## SbO(AsO4) [C2/c]
r2SCAN+rVV10 results
enthalpy of formation: -1.43 eV atom⁻¹

## HfN gate on 2.4 nm HfO₂ with a 0.7 nm SiO₂ interfacial layer and 3 N in the oxygen plane
PBEsol interface lineup with HSE06 oxide band edges results
EWF: 3.72 eV

## NiIn2 [Fm-3m]
r2SCAN results
net spin moment: 0.00 μB/atom

## YRhTe [F4̄3m]
HSE06 results
computed energy band gap: 0.96 eV

## Pb₂Bi₂U₂O₁₁ [Pm]
r2SCAN results
atomic volume: 15.4 Å³ per atom

## mercury(II) bromide iodide (HgIBr) [Pmmn]
rev-vdW-DF2 results
computed energy band gap: 0.81 eV
measured: HgIBr (alloy, Cmc21): band gap 2.7 eV (approximate absorption edge from UV-vis diffuse reflectance)

## PbLaSnF7 [P1], no spin
r2SCAN results
mass density: 6.07 g cm⁻³

## Heusler YbPd₂Pb
r2SCAN+rVV10 results
mass density: 12.67 g cm⁻³
E_compound − E_competing phases: -3 meV per atom
atomization energy per atom: 4.23 eV atom⁻¹
Fermi-level density of states: 1.50 per eV per atom

## Sc on nitride planes Al·Al·Al·Al·Al·Al·Al·Al·Al·Al·Al·Al·Al on GaN at +0% strain, In in channel plane 5
Our DFT code (LDA) results
remark: planes in order from the GaN
sheet carrier density: 51.8 10¹²/cm²
⟨Φ_B⟩: 1.09 eV
minimum nitride-plane buckling: 0.53 angstrom
2DEG depth: 8.74 angstrom
energy difference between subbands: 0.731 eV

## BaLu₂O₄ [Fd3̄m]
LDA results
atomic volume: 16.0 Å³ per atom

## WS₂ grown at 1100 °C (anion share 0.7) with Nb at a doping level of 10^20.7 cm⁻³
VASP (PBEsol) results
log10 of the hole concentration in cm⁻³: 20.70
solute supersaturation Δμ: -0.139 eV

## ZrNi₂Si₂ [I4/mmm]
a calculation of the electrons' pair interaction (RPA screening on LDA's bands) results
screened Coulomb parameter N(E_F)⟨W⟩_FS: 0.31

## Zr₂Ni [I4/mmm]
r2SCAN results
mass density: 7.22 g cm⁻³
E_compound − E_competing phases: 70 meV per atom
atomization energy per atom: 5.58 eV atom⁻¹
Fermi-level density of states: 0.83 per eV per atom
measured: Zr2Ni (I4/mcm): density 7.234 g/cm³ (single crystal, 293 K)

## Sr4Zn3F14 [P-62m]
r2SCAN results
net spin moment: 0.00 μB/atom

## TlPb₂Br₄Cl₃ [C2/m]
r2SCAN results
atomic volume: 30.4 Å³ per atom

## YOs₃B₂(112̄0) surface [P6/mmm]
PBE results
surface energy γ: 2.43 J/m2

## CsLiIr₄Ge₄(001) surface [P4/mmm]
PBE results
work function φ: 1.08 eV

## dinickel phosphide (Ni₂P) [Fm3̄m]
PBE results
atomic volume: 12.1 Å³ per atom
measured: Ni2P (P-62m): volume 11.17 Å³/atom (diffraction)

## silver thioarsenite (Ag₃AsS₃) [R3c]
HSE06 results
computed energy band gap: 1.77 eV
measured: band gap 1.85 eV (proustite, powder, diffuse reflectance spectroscopy)

## YReB₂ [Pnma]
r2SCAN+rVV10 results
enthalpy of formation: -0.58 eV atom⁻¹

## SrHF [P4/nmm]
r2SCAN results
mass density: 3.62 g cm⁻³
E_compound − E_competing phases: 15 meV per atom
atomization energy per atom: 4.11 eV atom⁻¹

## Ti2Rh [I4/mmm]
r2SCAN results
mass density: 7.23 g cm⁻³
E_compound − E_competing phases: -47 meV per atom
atomization energy per atom: 5.60 eV atom⁻¹
Fermi-level density of states: 0.40 per eV per atom
measured: Ti2Rh (phase not stated): density 6.76 g/cm³

## BaPt2 [Fd-3m], (111) surface, another cut
PBE results
surface energy γ: 0.84 J/m2

## HfBe [Cmcm], (130) surface
r2SCAN results
surface energy γ: 2.07 J/m2

## BaIrSi₃(110) surface [I4mm]
PBE results
work function φ: 3.48 eV

## NaCaVO₄ [Cmcm]
G0W0@r2SCAN results
smallest direct energy gap from single-shot GW with r²SCAN orbitals and eigenvalues: 6.45 eV
ΔE_g (direct minus fundamental, G0W0 from r²SCAN): 0.00 eV

## SnSe grown at 570 °C (anion share 1) with Na at a doping level of 10^18.9 cm⁻³
HSE (33% exact exchange) defect energies in mass action results
remark: in holes, at the solubility limit
log₁₀(doping limit/cm⁻³): 19.83

## Na₂SiTeO₆ [P1̄]
PBE results
atomic volume: 12.0 Å³ per atom

## K₂Hg(SeO₃)₂ [R3̄m]
r2SCAN results
computed energy band gap: 2.62 eV

## BaNiPb₃ [I4mm]
r2SCAN+rVV10 results
net spin moment: 0.00 μB/atom

## S dopant in Al₄₅Ga₃N₄₈
Our DFT code (r2SCAN, Freysoldt) results
depth of the (+/−) charge transition level: -0.167 eV
U parameter of the defect centre: 0.536 eV

## BiNbO₃Cl₂(001) surface [C2/m]
HSE06, with the vacuum from r2SCAN+rVV10 results
IP (HSE06): 7.75 eV
electron affinity χ of the lowest-energy surface calculated with HSE06: 5.62 eV